- hexagonal LuOs3B2 [P6/mmm, no. 191]: r²SCAN (remark: metallic, and in good metals electrons carry most of the heat) B/G 2.06, longitudinal elastic wave velocity (vl) 5.33 km s⁻¹, transverse wave speed cT 2.89 km s⁻¹, average elastic wave velocity vm 3.23 km s⁻¹, Debye temperature θD 408 K, minimal lattice thermal conductivity (k_min) 1.1 W/(m K) [experiment: Debye temperature = 316 K (from the low-temperature heat capacity, on a polycrystal)]
- tetragonal YNiPdGe2 [I-4m2, no. 119]: r²SCAN (remark: metallic, and in good metals electrons carry most of the heat) B/G 2.80, longitudinal elastic wave velocity (vl) 4.89 km s⁻¹, transverse wave speed cT 2.40 km s⁻¹, average elastic wave velocity vm 2.70 km s⁻¹, Debye temperature θD 312 K, minimal lattice thermal conductivity (k_min) 0.81 W/(m K)
- CoHf3Se6 [R-3]: r²SCAN (remark: metallic, and in good metals electrons carry most of the heat) B/G 1.45, longitudinal elastic wave velocity (vl) 3.77 km s⁻¹, transverse wave speed cT 2.26 km s⁻¹, average elastic wave velocity vm 2.50 km s⁻¹, Debye temperature θD 265 K, minimal lattice thermal conductivity (k_min) 0.59 W/(m K)
- monoclinic CaMn2O6 [C2/m, no. 12]: r2SCAN+U B/G 2.14, longitudinal elastic wave velocity (vl) 7.02 km s⁻¹, transverse wave speed cT 3.77 km s⁻¹, average elastic wave velocity vm 4.21 km s⁻¹, Debye temperature θD 551 K, minimal lattice thermal conductivity (k_min) 1.6 W/(m K)